DFT results

## Zr2Pd5Zn5 (space group Cm), -1.6% biaxial strain in the (001) plane
DFT-PBE results
atomic volume: 16.2 Å³/atom

## InS, sheet
HSEsol results
VBM depth below vacuum: 7.01 eV

## CoPt2Ni (space group Cmmm), +2% biaxial strain in the (010) plane
DFT-PBEsol results
atomic volume: 13.1 Å³/atom

## rubidium hexachlorostannate(IV) (space group Fm-3m, #225)
DFT (LDA) results
mass per unit volume: 3.603 g/cm^3
mean nearest-neighbour distance: 2.650 Å
unit-cell edge length a: 9.747 Å
mean Rb-site bond distance (CN = 12): 3.446 Å
measured: a = 10.12 Å (K2PtCl6 type (J11))

## calcium sulphate (space group F-43m, #216)
DFT-PBE results
atomic volume: 25.9 Å³/atom
measured: CaSO4 (Cmcm): volume = 12.76 Å³/atom (diffraction)

## PdRh3 (space group Pm-3m)
WC results
atomic volume: 13.9 Å³/atom

## GeCSe₄ (space group Cc, #9), +2.25% [100]/[010] shear strain
DFT-PBE results
theoretical lowest direct bandgap: 1.197 eV

## TiSi2O6 (space group C2), -2% biaxial strain in the (001) plane
rigid-ion Morse (force field) results
energy relative to the unstrained structure: 2.492 meV per atom
mean in-plane stress σ_∥ (positive = tensile): -1.430 GPa

## double perovskite BiYBa₂O₆ (space group Fm-3m, #225)
HSE06@PBE results
theoretical lowest direct bandgap: 3.978 eV

## AgFe (space group P4/mmm, #123), constrained to the FePt lattice
DFT-PBE results
frequency of the lowest Γ-point optical mode (negative values denote imaginary frequencies): 178.1 1/cm

## InBiSe₃, two-dimensional crystal, -1.6% in-plane biaxial strain
PBE+SOC results
remark: doubtful
electron affinity (EA): 5.18 eV

## NaCl-type germanium monoselenide
rVV10 results
ΔE_f: -0.26 eV atom⁻¹
measured: GeSe (Pnma): formation enthalpy = -50.3 kJ/mol (298.15 K, fluorine combustion calorimetry)

## WTi (space group Cmmm, #65), -2% biaxial strain parallel to (001)
revPBE results
density of states N(E) averaged over approximately E_F ± 0.2 eV: 1.457 states/eV per atom
mean Fermi speed: 3.935 10⁵ m/s
mean in-plane stress σ_∥ (positive = tensile): -6.875 GPa

## SiGe₇ (space group Amm2, #38)
PET-MAD-S 1.6 (machine-learned potential) results
ΔE_f: 0.12 eV atom⁻¹

## Zn₂Au (space group I4/mmm, #139), [110] axis strained by +2.25%, remaining dimensions unchanged
DFT-PBEsol results
remark: doubtful
energy relative to the unstrained structure: 3.545 meV per atom

## Nb₂TiNaO₆ (space group P4/mmm, #123)
MACE-MPA-0 (machine-learned potential) results
remark: without LO-TO splitting
ω_max(Γ): 676 1/cm

## Na₃HF₂ (space group C2/m, #12), +0.8% uniaxial strain parallel to [100]
rev-vdW-DF2 results
electron effective mass m*: 1.03 m_e

## Al₂NAs (space group R3m, #160), constrained to the Al₂NP lattice
DFT-PBE results
density of states N(E) averaged over approximately E_F ± 0.2 eV: 0.163 states/eV per atom
mean Fermi speed: 4.642 10⁵ m/s

## copper diphosphide (space group P2₁/c, #14)
DFT-PBEsol results
shortest Cu–neighbor distance in the first coordination shell: 2.234 Å
d_max from Cu to its first coordination shell: 2.439 Å

## SnGeN₂ (space group Ima2, #46), +3% biaxial strain parallel to (010)
DFT-PBEsol results
directional harmonic mean hole mass ⟨1/m_h*⟩⁻¹: 0.680 m_e

## Ni₄CoY (space group Cmmm, #65)
DFT-PBE results
net spin moment: 0.46 μ_B/atom

## beta-trisilicon tetranitride (space group P6₃/m, #176), +2.4% uniaxial strain parallel to [1-100]
HSE06@PBE results
theoretical E_gap: 5.81 eV
measured: unstrained Si3N4 (amorphous): band gap = 5.0 eV (approximate value)

## Zn2ZrTiO6 (space group C2/m)
rigid-ion Morse (force field) results
atomic volume: 12.4 Å³/atom

## TaK₃O₈ (space group I-42m, #121), -1.5% biaxial strain parallel to (001)
WC results
electron effective mass m*: 1.54 m_e